{"compound": "Ba₂Zn₂As₂O", "space_group": "C2/m, #12", "method": "r2SCAN with independent particles and r2SCAN's gap, at long wavelengths", "IPA birefringence Δn(0) in the static limit": 0.297, "n(0) (IPA)": 2.97}
{"compound": "tetragonal lanthanum oxyfluoride", "observed": "volume 16.32 Å³/atom (diffraction)", "method": "r2SCAN", "average volume per atom [Å^3/atom]": 16.1}
{"compound": "Rb₆ZnTe₄", "space_group": "P6₃mc, #186", "method": "r2SCAN+rVV10", "ε(0)": 7.0}
{"compound": "FePdH", "space_group": "R3m, #160", "method": "r2SCAN", "maximum atomic magnetic moment μ_max [μB]": 2.81, "μ_0M_s [T]": 1.26, "abs(P(EF)) [%]": 51, "lowest energy among non-FM spin configurations, referenced to FM [meV per magnetic atom]": 34}
{"compound": "Ag₂BaGeSe₄", "space_group": "I222, #23", "method": "r2SCAN, averaged at 300 K", "⟨mh*⟩ [m0]": 0.398}
{"compound": "double perovskite Ba₂MgTeO₆", "method": "r2SCAN, averaged at 300 K", "⟨mh*⟩ [m0]": 2.12}
{"compound": "Be(N₃)Cl", "space_group": "P2₁/m, #11", "method": "r2SCAN, of the electrons alone, at long wavelengths", "optical anisotropy Δn": 0.210, "refractive index n": 1.712}
{"compound": "Cs2CuSbCl6", "space_group": "Fm-3m", "method": "r2SCAN", "hole effective mass in the heaviest direction [m0]": 0.551, "separation ΔE between the top valence band and the next lower band at the hole band edge [eV]": 0.53, "mean effective mass m* of the heavier charge carrier [m0]": 0.55}
{"compound": "BaTlH", "space_group": "Cmcm", "method": "r2SCAN", "crystal density [g/cm^3]": 6.66, "signed distance to the hull of all other phases (positive above) [meV per atom]": 83, "E_coh [eV per atom]": 2.64, "D(EF) [per eV per atom]": 0.39}
{"compound": "Ag₂In", "space_group": "Cmcm, #63", "method": "r2SCAN", "modulus of rigidity [GPa]": 25.1, "elastic modulus (E) [GPa]": 68.4}
{"compound": "potassium germyl (KGeH₃)", "space_group": "R3m, #160", "method": "r2SCAN+rVV10", "average volume per atom [Å^3/atom]": 18.0}
{"compound": "ScMo₇", "space_group": "Im-3m, #229", "method": "PBEsol", "crystal density [g/cm^3]": 9.55, "D(EF) [per eV per atom]": 0.64}
{"compound": "indium monosulfide (InS)", "space_group": "P4₁22, #91", "observed": "InS (β, orthorhombic): smallest direct gap 2.58 eV", "method": "HSE06", "calculated min. direct gap [eV]": 1.98}
{"compound": "LiSbP2Se6", "space_group": "P21", "method": "r2SCAN", "average volume per atom [Å^3/atom]": 26.4}
{"compound": "In₇Ta₄F₂₄", "space_group": "P-1, #2", "method": "r2SCAN", "average volume per atom [Å^3/atom]": 17.6}
{"compound": "ZnGaTeCl₃", "space_group": "C2/m, #12", "method": "HSE06", "calculated E_gap [eV]": 3.14}
{"compound": "TaMnFeRu", "space_group": "F-43m, #216", "method": "r2SCAN", "magnetic moment per atom [μB/atom]": 0.00}
{"compound": "PbMgGeO₄", "space_group": "Pnma, #62", "method": "r2SCAN+rVV10", "average volume per atom [Å^3/atom]": 14.2}
{"compound": "LaBiPo", "space_group": "P4/nmm", "method": "HSE06 with spin-orbit coupling", "HSE06+SOC band gap [eV]": 0.00, "topological energy gap from the HSE06 hybrid functional [eV]": 0.00}
{"compound": "Ti₄In₂CN", "space_group": "P-3m1, #164", "method": "PBEsol", "λ × mean-squared phonon energy [meV²]": 335, "logarithmically averaged phonon energy ħω_log [meV]": 28.1}
{"compound": "MgHf₃N₄", "space_group": "Pm-3m, #221", "method": "r2SCAN", "spectral width of the transparent region above the lowest plasmon frequency [eV]": 1.01, "photon-energy span of the hyperbolic band [eV]": 0.00, "C*": 41, "CIELAB lightness": 75, "redness (a*)": -13, "colour coordinate b*": 38}
{"compound": "Ag₂CdZn", "space_group": "P4/mmm, #123", "method": "PBEsol with the coupling to phonons", "Sommerfeld coefficient [mJ/(mol K²)]": 2.91}
{"compound": "scheelite-type barium molybdate", "system": "temperature: 600", "method": "Boltzmann equation in PET-MAD (on a structure that the potential relaxed and DFT didn't)", "Λ50 at 600 K (phonon BTE, MLIP) [nm]": 7.0}
{"compound": "Sn(NH₂)₂F₂", "space_group": "C2/m, #12", "method": "HSE06", "calculated E_gap [eV]": 4.73}
{"compound": "TlNi2S3", "space_group": "R-3m", "method": "r2SCAN", "ε(0)": 22.9}
{"compound": "Ba₂SeCl₂", "space_group": "P-4m2, #115", "method": "r2SCAN+rVV10", "crystal density [g/cm^3]": 4.22, "signed distance to the hull of all other phases (positive above) [meV per atom]": 171, "E_coh [eV per atom]": 4.56}
{"compound": "Cd₇Te₆I₂", "space_group": "P-4m2, #115", "method": "PET-MAD, harmonic (on a structure that the potential relaxed and DFT didn't)", "frequency of the softest zone-centre optic mode with a machine-learning interatomic potential (negative when imaginary) [cm⁻¹]": 15, "highest Γ-point phonon frequency without LO-TO splitting (machine-learning potential) [cm⁻¹]": 164, "MLIP-predicted frequency of the softest cell-doubling mode (negative for an unstable mode) [cm⁻¹]": 7, "most negative phonon frequency (MLIP, 0 if no imaginary modes) [cm⁻¹]": 0, "phonon ω_max (MLIP) [cm⁻¹]": 164, "MLIP-predicted mean phonon wavenumber [cm⁻¹]": 93}
{"compound": "KAcSnS₄", "space_group": "P2₁, #4", "method": "r2SCAN", "average volume per atom [Å^3/atom]": 30.3}
{"compound": "Pd₅InGe", "space_group": "P4/mmm, #123", "method": "r2SCAN", "magnetic moment per atom [μB/atom]": 0.00}
{"compound": "Re2BeSi", "space_group": "P4mm", "method": "r2SCAN", "ΔEf [eV per atom]": -0.31}
{"compound": "ScAg₂", "space_group": "I4/mmm, #139", "method": "r2SCAN", "calculated E_gap [eV]": 0.00}
{"compound": "SrTa2O6", "space_group": "P4/mmm", "observed": "SrTa2O6 (Pnma): volume 13.12 Å³/atom (diffraction)", "method": "r2SCAN", "average volume per atom [Å^3/atom]": 13.7}